formula & space group & case & functional & remark & result & experiment \\
\hline
C7H4BrNS & P21, no. 4 & at a pressure of 3 GPa & HSE06+D3 & - & electron effective mass 1.62 m_e & - \\
SC16 GaAs & - & - & optPBE-vdW & - & volume 22.3 Å³/atom & GaAs (F-43m): volume = 22.59 Å³/atom (diffraction) \\
Ni$_5$Si & Pmmn, orthorhombic & spin-paired calculation & r²SCAN & doubtful: it includes the strain energy of another functional's geometry & energy relative to the ferromagnetic start 7.71 meV per Ni atom & - \\
ZrI$_2$ & P$\bar{3}$m1, trigonal & - & DFT-LDA & doubtful: it includes the strain energy of another functional's geometry & energy relative to the R3m structure 105.7 meV/atom & - \\
TaLaN$_2$O & Fmmm, orthorhombic & C2/m starting geometry & WC & - & energy relative to the Fmmm structure 0.000 meV/atom & - \\
Mo$_2$TiSe$_6$ & P3m1, trigonal & - & HSE06+D3(BJ) & - & density of states within about 0.2 eV of the Fermi level 0.078 states/eV per atom & - \\
Zr$_3$O$_5$ & C2/c, monoclinic & - & MACE-MPA-0 (machine-learned potential) & - & volume 13.4 Å³/atom & - \\
FeLaO$_3$ & Pm$\bar{3}$m, cubic & - & WC & - & density of states within about 0.2 eV of the Fermi level 0.453 states/eV per atom; spin polarisation near the Fermi level -56.77 %; largest spin moment on one atom 2.570 μB & FeLaO3 (Pnma): ordered moment = 4 μB (for Fe, 290 K, neutron powder diffraction) \\
PbNb$_2$Ti & P4$_2$/mmc, tetragonal & - & PET-OMat-S (machine-learned potential) & - & formation energy 0.04 eV/atom & - \\
MgPo & F$\bar{4}$3m, cubic & - & GGA-PBEsol & - & theoretical band gap 1.08 eV & - \\
Bi$_3$InSe$_2$Te$_4$ & Imm2, orthorhombic & - & GGA-PBEsol & - & density of states within about 0.2 eV of the Fermi level 0.554 states/eV per atom & - \\
PbPdF$_6$ & R$\bar{3}$m, rhombohedral & - & GGA-PBEsol & - & elastic constant C33 148.0 GPa; elastic constant C44 25.26 GPa; Poisson's ratio (Hill average) 0.372; longitudinal speed of sound in a polycrystal 3.647 km/s; transverse speed of sound in a polycrystal 1.645 km/s; elastic Debye temperature 233.4 K & - \\
GeH$_3$Cl & Cmc2$_1$, orthorhombic & fixed SiH$_3$Cl cell & r²SCAN+rVV10 & doubtful & hole mass (harmonic mean over directions) 1.593 m_e & - \\
NiLaGe & P6$_3$/mmc, hexagonal & - & GGA-PBEsol & - & formation energy -0.73 eV/atom & - \\
MnB$_4$ & Pnnm, orthorhombic & +2.25% [100] uniaxial strain & r²SCAN+rVV10 & - & density of states within about 0.2 eV of the Fermi level 0.121 states/eV per atom; spin polarisation near the Fermi level -19.81 %; largest spin moment on one atom 0.703 μB & - \\
CoScNa$_2$O$_4$ & P2/m, monoclinic & - & GGA-PBEsol & - & volume 10.4 Å³/atom & - \\
Be$_2$Hg$_2$MgTe$_5$ & Imm2, orthorhombic & - & GGA-PBEsol & - & electron effective mass 0.09 m_e & - \\
Ta2O5 & C2/m & -2.25% biaxial strain in the (010) plane, other dimensions held & GGA-PBEsol & - & hole mass (harmonic mean over directions) 1.231 m_e; energy relative to the unstrained cell 13.92 meV/atom; mean in-plane stress, positive in tension -5.438 GPa & - \\
ordered AlP$_{0.25}$Sb$_{0.75}$ & R3m, rhombohedral & - & HSE & - & theoretical band gap 0.94 eV & - \\
Co$_6$NiGe & P$\bar{6}$m2, hexagonal & ε$_{biax}$ = +1.5% in the (0001) plane, all other strains zero & HSE & - & magnetic moment 1.53 μB/atom & - \\
Pb3GeS2Se2 & Cmmm & - & HSE & doubtful: it includes the strain energy of another functional's geometry & formation energy -0.43 eV/atom & - \\
SnPtHf$_6$ & P$\bar{3}$, trigonal & - & MS2 & doubtful: it includes the strain energy of another functional's geometry & formation energy -0.45 eV/atom & - \\
Bi$_2$Eu$_2$Yb$_2$O & I4/mmm, tetragonal & +1.5% (001) biaxial strain & GGA-PBEsol & doubtful: the average over energy may be far from the value at the Fermi level itself, and can even change the other way & density of states within about 0.2 eV of the Fermi level 1.072 states/eV per atom & - \\
Ge$_3$Sn$_2$SiN$_8$ & Pm, monoclinic & - & SCAN & - & theoretical band gap 1.81 eV & - \\